Calculated properties

At the GGA-PBEsol level, Li2Si (space group R-3m) (-2% uniaxial strain along [0001]) shows a calculated band gap Eg of 0.0 eV. At the GGA-PBEsol level, La2YAlO6 (space group R-3) shows a calculated band gap Eg of 4.5 eV. According to PBE0@PBE, β-Ge3N4 (space group P63/m) has a calculated band gap Eg of 3.9 eV. At the HSE06@PBE level, Pb3GeO4 (space group No. 8) shows a calculated band gap Eg of 2.4 eV. According to HSE06 hybrid DFT, Ge11Si3 (space group Cm) has a calculated band gap Eg of 1.0 eV. According to GGA-PBE, gallium monophosphide (space group No. 166) has a calculated band gap Eg of 0.8 eV. When GaP (F-43m) is measured, the band gap is 2.26 eV (approximate). At the HSE06 hybrid DFT level, Cs2TiCl3Br3 (space group No. 160) (P = 3 GPa) shows a calculated band gap Eg of 2.6 eV. At the HSE06 hybrid DFT level, scandium lanthanum oxide (ScLaO3) (space group No. 15) shows a calculated band gap Eg of 5.7 eV. In the lab, ScLaO3 (Pnma) shows a band gap of 6.0 eV (onset of optical conductivity).